{"compound": "beryllonite (BeNaPO4)", "space_group": "P2_1/c", "method": "revPBE+D3", "remark": "of the electrons alone, at long wavelengths", "refractive index n": 1.59, "birefringence magnitude": 0.0118, "measured": "refractive index 1.56 (beryllonite, mean of principal indices), size of the birefringence 0.009 (beryllonite, single crystal, at 589 nm)"}
{"compound": "orthorhombic PtCaO3", "space_group": "Cmcm", "method": "BLYP", "elastic modulus C33 [GPa]": 275, "elastic modulus C44 [GPa]": 54.4, "elastic modulus C66 [GPa]": 56.3}
{"compound": "gray antimony (Sb)", "method": "HSEsol", "B_0 [GPa]": 44, "measured": "bulk modulus 39.7 GPa"}
{"compound": "AlSb", "system": "on the r2SCAN+rVV10 structure", "method": "AFQMC", "cohesive energy E_coh [eV per atom]": 3.49, "measured": "cohesive energy 160 kcal/mol"}
{"compound": "Co2MnSn", "space_group": "Fm-3m", "method": "PBE+D3", "heat of formation [eV per atom]": -0.1, "measured": "formation enthalpy -62.41 kJ/mol (powder, 298 K, high-temperature direct synthesis calorimetry)"}
{"compound": "orthorhombic Li2GeO3", "space_group": "Cmc2_1", "method": "PET-MAD, harmonic, on a structure that the potential relaxed and DFT didn't", "remark": "without LO-TO splitting", "highest optical phonon frequency at Γ [cm^-1]": 799}
{"compound": "cubic RuO2", "space_group": "Pa-3", "method": "rev-vdW-DF2", "aggregate shear modulus [GPa]": 154, "polycrystalline Young's modulus E [GPa]": 394, "Poisson coefficient ν in the isotropic approximation": 0.277, "elastic modulus C11 [GPa]": 479, "elastic modulus C12 [GPa]": 203, "elastic modulus C13 [GPa]": 203}
{"compound": "AuBe5-type Ni5Zr", "space_group": "F-43m", "method": "PBE", "volume per atom [Å³ per atom]": 13}